Q: What does DFT (LDA) give for RhFeLa₂O₆ in R-3?
A: The largest spin moment on one atom is 0.039 μB.

Q: What does hybrid DFT (HSE06) give for Ni₄CaO₈ in R-3m?
A: The largest spin moment on one atom is 1.697 μB.

Q: What does WC give for rutile VO₂ (90° spiral magnetic order) (remark: doubtful: differences from other cells or methods may come from unequal k-meshes, smearings or other settings)?
A: The largest spin moment on one atom is 0.551 μB.

Task: estimate the vdW-DF2 result for FeNaCs₂Br₆ in Fm-3m (remark: not the ground state).
Answer: largest spin moment on one atom 3.829 μB

Q: What does hybrid DFT (HSE06) give for BaMoPO6 in P312?
A: The largest spin moment on one atom is 0.852 μB.

Q: What does r2SCAN+rVV10 give for CdFe2O4 in Imma?
A: The largest spin moment on one atom is 3.928 μB.

Task: estimate the DFT (PBEsol) result for MnHfF6 in Fm-3m (spins tetrahedral).
Answer: largest spin moment on one atom 4.580 μB and energy relative to the parallel start -1.435 meV per Mn atom

Q: What does r2SCANh give for MgCrF5 in C2/c (spins up-down-up-down)?
A: The largest spin moment on one atom is 2.847 μB and the energy relative to the parallel start is 0.698 meV per Cr atom.

Task: estimate the DFT (r2SCAN) result for CsMnCl3 in Pm-3m (+1.5% biaxial strain in the (001) plane).
Answer: largest spin moment on one atom 4.363 μB

Task: estimate the DFT (r2SCAN) result for AlNiF₆ in R-3.
Answer: largest spin moment on one atom 2.213 μB

Task: estimate the DFT (r2SCAN) result for UCu2Si2 in I4/mmm.
Answer: largest spin moment on one atom 2.359 μB
Experiment gives it an ordered moment of 2 μB (for U, neutron powder diffraction).

Task: estimate the DFT (r2SCAN) result for MnKFrF₅ in Pmmm.
Answer: largest spin moment on one atom 3.408 μB

Task: estimate the PBEsol+SOC result for C₇H₇Cl₂CuN₇ in P-1.
Answer: largest spin moment on one atom 0.508 μB and largest orbital moment on one atom, in size 0.069 μB

Q: What does PBEsol+SOC give for CmS₂ in P2₁/m (under uniaxial strain of -1.6% in the [001] direction)?
A: The largest spin moment on one atom is 6.339 μB and the largest orbital moment on one atom, in size is 0.088 μB.

Q: What does TM give for BeMnO2 in I-42d (on the lattice of BeCdO2)?
A: The largest spin moment on one atom is 4.438 μB.

Q: What does r2SCAN+SOC give for VCo in Pm-3m?
A: The largest spin moment on one atom is 1.515 μB and the largest orbital moment on one atom, in size is 0.041 μB.